DFT results

Measurements on Ba4Ru3O10 (Cmce) find a = 5.782, b = 13.279, c = 13.088 Å (300 K, neutron powder diffraction, on the paper's own axes). PBE+D3 gives Ba4Ru3O10 (Cmce) a unit-cell parameter a of 5.762 Å, a lattice constant b of 13.248 Å and a cell length c of 13.093 Å.